Computed values

Al6GaInN8 (space group #6)
functional: DFT (PBEsol)
average volume per atom: 11 Å3/atom

InTiO3 (space group Pm-3m)
functional: revPBE
average volume per atom: 12 Å3/atom

B3 ZnO, -1.5% biaxial strain in the (111) plane
functional: DFT (r2SCAN)
average volume per atom: 12 Å3/atom
lab value: unstrained ZnO (P63mc): volume 11.90 Å³/atom (293 K, diffraction)

α-V2O5 (space group Pmmn), -2.4% biaxial strain in the (001) plane
functional: MACE-MPA-0+D3(BJ) (machine-learned potential)
average volume per atom: 13 Å3/atom
lab value: unstrained V2O5 (Pmmn): volume 12.80 Å³/atom (292 K, diffraction)

half-Heusler LuPtBi
functional: DFT (PBEsol)
average volume per atom: 24 Å3/atom

rocksalt YS (space group Fm$\bar{3}$m)
functional: PET-MAD-S 1.6 (machine-learned potential)
average volume per atom: 21 Å3/atom
lab value: volume 20.65 Å³/atom (diffraction)

tetragonal Pt$_{2}$CdZn (space group P4/mmm)
functional: DFT (r2SCAN)
average volume per atom: 16 Å3/atom
lab value: volume 15.22 Å³/atom (diffraction)

tetragonal BaPb$_{2}$Sn$_{3}$O$_{9}$ (space group P4/mmm), +3% biaxial strain in the (001) plane
functional: DFT (PBE)
average volume per atom: 15 Å3/atom

cubic CsPbCl3 (space group Pm-3m)
functional: DFT (PBE)
average volume per atom: 37 Å3/atom
lab value: volume 35.22 Å³/atom (diffraction)

rhombohedral HfTiC (space group R3m)
functional: DFT (PBE)
average volume per atom: 15 Å3/atom

GeO2 (space group Pa-3)
functional: PET-OMat-S (machine-learned potential)
average volume per atom: 9 Å3/atom
lab value: GeO2 (P42/mnm): volume 9.21 Å³/atom (diffraction)

trigonal Al$_{2}$S$_{2}$Se (space group P$\bar{3}$m1)
functional: PBE+D3(BJ)
average volume per atom: 22 Å3/atom

trigonal Ge$_{5}$Si (space group P3m1), +2% biaxial strain in the (0001) plane
functional: GFN1-xTB (tight binding)
average volume per atom: 25 Å3/atom

PbZrS3 (space group Pnma), -2.4% biaxial strain in the (010) plane
functional: PET-OMAD-S (machine-learned potential)
average volume per atom: 22 Å3/atom
lab value: unstrained PbZrS3 (Pnma): volume 23.63 Å³/atom (diffraction)

monoclinic Sc$_{5}$InN$_{6}$ (space group P2/m), +0.8% biaxial strain in the (001) plane
functional: DFT (r2SCAN)
average volume per atom: 12 Å3/atom

L12 TiZn$_{3}$
functional: DFT (PBE)
average volume per atom: 15 Å3/atom
lab value: volume 15.20 Å³/atom (diffraction)

AsNbO4 (space group P-4m2)
functional: MACE-MPA-0 (machine-learned potential)
average volume per atom: 11 Å3/atom

hexagonal LiInC$_{12}$ (space group P6/mmm)
functional: MACE-MPA-0 (machine-learned potential)
remark: doubtful: it relaxed to a cell whose proportions differ from the given one's by over 8%
average volume per atom: 11 Å3/atom

rhombohedral BiP (space group R3m)
functional: DFT (PBEsol)
average volume per atom: 25 Å3/atom

KCd4P3 (space group R-3m), +3% biaxial strain in the (0001) plane
functional: DFT (r2SCAN)
average volume per atom: 25 Å3/atom
lab value: unstrained KCd4P3 (R-3m): volume 24.20 Å³/atom (200 K, diffraction)

orthorhombic InNa$_{7}$O$_{4}$ (space group Cmmm)
functional: SevenNet-l3i5 (machine-learned potential)
average volume per atom: 17 Å3/atom

HfNb3N4 (space group Pmm2), +1.5% biaxial strain in the (010) plane
functional: DFT (PBEsol)
average volume per atom: 11 Å3/atom

orthorhombic MgCuF$_{4}$ (space group Cmmm)
functional: DFT (PBE)
average volume per atom: 12 Å3/atom

Rb2ZrWCl6 (space group P-3m1)
functional: optB88-vdW
average volume per atom: 26 Å3/atom